Calculated properties

Within HSE06, Al3LiNaSbTe4 (#1) is found to have a calculated smallest direct gap of 2.71 eV and a calculated energy gap including spin-orbit interaction of 2.51 eV. Within HSE06, iron(III) tantalate (FeTaO4) (#13) is found to have a calculated smallest direct gap of 4.09 eV, a ρ_calc of 6.75 g/cc and a decomposition energy (negative if stable) of 14 meV atom⁻¹. hcp Re (P63/mmc) (no spin) was studied in r2SCAN, where its average volume per atom equals 15 Å³ per atom. Experimentally, Re (P63/mmc) has a volume of 14.71 Å³/atom (diffraction). B9C2N9 (R3m) was studied in r2SCAN+rVV10, where its formation energy per atom equals -1.2 eV/atom. Within r2SCAN, the distorted-rutile niobium dioxide (130) surface (#88) is found to have a surface energy of 1.2 J m-2. Within r2SCAN, magnesium ferrite (MgFe2O4) (#63) is found to have an average volume per atom of 10 Å³ per atom. Experimentally, MgFe2O4 (P4122) has a volume of 9.98 Å³/atom (diffraction). Within r2SCAN, Co2Fe3Y (#191) is found to have a formation energy per atom of -0.1 eV/atom. Mg4PoSe3 (#160) was studied in r2SCAN+rVV10, where its formation energy per atom equals -1.2 eV/atom. cadmium metaarsenate (CdAs2O6) (#162) was studied in HSE06, where its calculated band gap equals 4.2 eV. AcPb2IClF5 (#5) was studied in r2SCAN+rVV10, where its total magnetic moment per atom equals 0.0 μB/atom. FeSrGe2 (#11) was studied in r2SCAN, where its average volume per atom equals 21 Å³ per atom. Cu2BeSiSe4 (I-4) was studied in HSE06, where its formation energy per atom equals -0.6 eV/atom. Within r2SCAN, Dy7As3Se6 (#162) (remark: 4f moments left out) is found to have a total magnetic moment per atom of 0.0 μB/atom. Within r2SCAN, the delta-YDS (100) surface (#62) is found to have a VBM depth below vacuum of 7.5 eV. Within r2SCAN+D4, TaCu2S4 (#121) is found to have a ρ_calc of 4.77 g/cc, a decomposition energy (negative if stable) of 100 meV atom⁻¹ and a total DOS at the Fermi energy of 0.49 per eV per atom. The (0001) surface of Tl5Nb4Se8 (R3m) was studied in r2SCAN+rVV10, where its surface energy equals 0.3 J m-2. GaCo8Ca3SrKGe7 (#129) was studied in r2SCAN+rVV10, where its average volume per atom equals 19 Å³ per atom. Within r2SCAN+rVV10, BeCd2Te3 (#36) is found to have a shear modulus of elasticity of 20 GPa and an elastic modulus (E) of 52 GPa. the ZnCuLiTe2 (112) surface (#115) was studied in r2SCAN, where its surface energy equals 0.3 J m-2. NiHf2Ge2PS (#129) was studied in r2SCAN, where its ρ_calc equals 9.27 g/cc, its decomposition energy (negative if stable) equals 96 meV atom⁻¹, its cohesive energy per atom equals 5.42 eV/atom and its total DOS at the Fermi energy equals 0.35 per eV per atom. Within r2SCAN, V2NbSi (#131) (remark: the magnetic order is undecided) is found to have a total magnetic moment per atom of 0.0 μB/atom. Within r2SCAN, an O_i center in VTi15Si8 (#164) is found to have an O–host binding energy for a single guest atom of 2.95 eV, an excess volume of the cell with one added O atom over the pristine cell of 9.4 Å³ and a ΔM_tot of the cell on adding one O atom of 0.24 Bohr magnetons. Within r2SCAN, Cs11Sb3O13 (#1) is found to have an average volume per atom of 28 Å³ per atom. Within HSE06, KMgBO3 (P213) is found to have a calculated band gap of 6.3 eV.